First-principles data

Formula  Space group  Case  Method  Remark  Result  measured
lithium thiogermanate  Pnma, #62  -  PBE  -  theoretical band gap 2.47 eV  band gap 4.13 eV (orthorhombic)
stannite-type copper cobalt tin sulfide  -  -  RPBE  without LO-TO splitting  maximum zone-center phonon frequency (no LO-TO splitting) 301 1/cm  -
CdSb-type zinc monoantimonide  -  -  r2SCAN0  -  theoretical smallest direct gap 1.73 eV  -
211 MAX phase vanadium aluminum carbide  -  -  HSEsol  -  cell volume per atom 11.4 A^3/atom  -
In2Li2S6Si  Cc, #9  -  PBE0  -  theoretical smallest direct gap 4.00 eV  band gap 3.61 eV (powder)
AlBr3  P21/c  -  optB86b-vdW  -  theoretical band gap 3.79 eV  -
hexagonal InGaO3  P63/mmc  -  optB86b-vdW  -  E_f -1.86 eV atom⁻¹  -
BaTiSi3O9  P-6c2  -  LDA  -  unit-cell parameter a 6.557 angstrom; unit-cell parameter c 9.746 angstrom  a = 6.641, c = 9.76 Å (benitoite)
Rh2Si  Pnma  -  r2SCANh  -  E_f -0.85 eV atom⁻¹  -
Zn2P2S6  C2/m  on the r2SCAN+rVV10 structure  evGW0  -  theoretical band gap 3.67 eV  band gap 3.5 eV
bismuthinite (Bi2S3)  Pnma  -  PET-OMat, harmonic, on a structure that the potential relaxed and DFT didn't  without LO-TO splitting  maximum zone-center phonon frequency (no LO-TO splitting) 289 1/cm  -
InP2Se6Tl  P-1, #2  -  PBEsol  -  E_f -0.26 eV atom⁻¹  -